First-principles data

According to HSE, AlGaIn₂P₄ (Pm) (uniaxially strained by -2% along [010]) has a computed E<sub>g</sub> (direct) of 1.744 eV, an energy relative to the unstrained structure of 3.327 meV per atom and a σ (uniaxial, tension positive) of -2.332 GPa.
At the AM05 level, InPdTiMg (P4mm, #99) shows a ΔE<sub>f</sub> of -0.39 eV per atom.
At the r²SCAN level, B2 TiCo (Pm-3m) (+4.5% shear strain between [001] and [110]) (remark: without LO-TO splitting) shows a highest phonon wavenumber at q = 0 (without LO–TO splitting) of 257 cm^-1.
At the MACE-MPA-0 (machine-learned potential) level, SnCdLi<sub>2</sub>Br<sub>6</sub> (R3, #146) (-1.5% biaxial strain in the (10-10) plane) shows a volume per atom of 28.2 Å³/atom.
According to r²SCAN+rVV10, boron monosulfide (R3m, #160) has a lattice parameter a of 3.034 Å, a c of 20.63 Å, a density of 2.598 g cm⁻³ and a nearest-neighbor distance averaged over all atoms of 1.834 Å. As measured, it has a = 3.052, c = 20.412 Å (rhombohedral, gamma-GaS type, hexagonal setting, powder X-ray diffraction).
According to r²SCAN, Cd<sub>4</sub>Te<sub>3</sub>S (P-43m, #215) has a ΔE<sub>f</sub> of -0.60 eV per atom.
According to PET-OMAD-S (machine-learned potential), ZnSr<sub>3</sub>N<sub>2</sub>O (P4/mmm, #123) has a volume per atom of 18.0 Å³/atom.
According to SevenNet-0 (machine-learned potential), Nb2W3Cr4 (P-3m1) has a ΔE<sub>f</sub> of -0.10 eV per atom.